We ran r2SCAN+U on F5V [C222_1] and found that its density is 3.02 g/cm³.

We ran r2SCAN on LiMn2P [F-43m] and found that its density is 5.35 g/cm³, its energy above competing phases is 322 meV/atom, its cohesive energy is 3.11 eV/atom and its states at Fermi level is 0.33 per eV per atom.

We ran r2SCAN+rVV10 on AgKO2 [C2/m] and found that its formation energy is -0.8 eV per atom.

We ran r2SCAN on CMgN2 [I-42d] and found that its density is 3.51 g/cm³, its energy above competing phases is 570 meV/atom and its cohesive energy is 4.91 eV/atom.

When BLuN2 [I-42d] is calculated with r2SCAN, the formation energy is -1.2 eV per atom.

When BaCo2Ga2 [I4/mmm] is calculated with r2SCAN, the formation energy is -0.1 eV per atom.

When Ag2MgFe2S5 [Cm] (transition: Néel) is calculated with r2SCAN fit to orders, Monte Carlo, the Néel temperature by the fit to orders is 822 K.

When Ag2LaPt [Cmcm] is calculated with PBE, the density is 10.27 g/cm³, the cohesive energy is 4.23 eV/atom and the states at Fermi level is 0.42 per eV per atom.

When Mg3RhRu5Sn3 [I-4m2] is calculated with r2SCAN (remark: the magnetic order is undecided), the magnetic moment is 0.1 μB per atom.

When MnPTe3 [R-3] is calculated with PBE, the magnetisation μ0M in PBE is 0.00 T.

We ran r2SCAN on As2NiSc2 [P6_3mc] and found that its volume is 18 Å³ per atom.

When GaGeLaNi2 [I4mm] is calculated with r2SCAN, the bulk modulus is 104 GPa.

When AuKNa2O2 [Ibam] is calculated with r2SCAN, the volume is 16 Å³ per atom. Experiment gives AuKNa2O2 (Pnnm) a volume of 18.71 Å³/atom (diffraction).

We ran PBEsol on CoB [Pnma] and found that its computed band gap is 0.0 eV. Measurements on CoB (Pnma) find a band gap of 0 eV (a metal, no gap).

When tetragonal LaO4V [I4_1/amd] is calculated with PBE, the density is 4.54 g/cm³, the energy above competing phases is -212 meV/atom and the cohesive energy is 6.74 eV/atom.

We ran r2SCAN+U on F6KMo2 [I-4m2] and found that its density is 3.50 g/cm³ and its energy above competing phases is 147 meV/atom.

We ran r2SCAN+D4 on CuLi3S4Ti [P6_3mc] and found that its density is 2.60 g/cm³ and its energy above competing phases is 122 meV/atom.

We ran r2SCAN on YAcO2Cl2 [Pmc21] and found that its energy above competing phases is 24 meV/atom.

We ran PBE on H5PdRb3 [P4/mbm] and found that its magnetic moment is 0.0 μB per atom.

When AsKMn4Se3 [Pmc2_1] is calculated with r2SCAN, the largest atomic moment is 4.21 μB, the magnetisation is 0.00 T and the lead of parallel spins over the best other order is -209 meV per magnetic atom.

We ran r2SCAN on Eu2Ga3Ge [P-6m2] and found that its volume is 23 Å³ per atom.

When BiKPb [P6_3mc] is calculated with r2SCAN+rVV10, the bulk modulus is 21 GPa.

When F6IK [Cmcm] is calculated with PBE, the volume is 30 Å³ per atom.

We ran r2SCAN0 on F4KLa [Pnma] and found that its computed band gap is 10.7 eV.